First-principles data

Within DFT-r2SCAN, monoclinic Na₂BH₄ in P2₁/m, No. 11 is found to have a volume of 14.1 Å³ per atom.
When AlAsO4 (P3121) is measured, the volume is 13.63 Å³/atom (293 K, diffraction). tetragonal AlAsO₄ in I4̄, No. 82 was studied in DFT-r2SCAN, where its volume equals 16.3 Å³ per atom.
monoclinic Sr₂GeS₄ in P2₁, No. 4 was studied in r²SCAN+rVV10, where its volume equals 25.0 Å³ per atom.
Within DFT-r2SCAN, trigonal La₂Yb in P3̄m1, No. 164 is found to have a volume of 37.4 Å³ per atom.
antiperovskite Mn₃InN was studied in DFT-r2SCAN, where its volume equals 13.7 Å³ per atom.
rhombohedral Ba₂Au₂Te in R3̄m, No. 166 was studied in r²SCAN+rVV10, where its volume equals 33.8 Å³ per atom.
Within r²SCAN+rVV10, cubic Rb₂NaBiCl₆ in Fm3̄m, No. 225 is found to have a volume of 30.5 Å³ per atom.
tetragonal Li₆BaZn₂ in P4/mmm, No. 123 was studied in DFT-PBEsol, where its volume equals 22.0 Å³ per atom.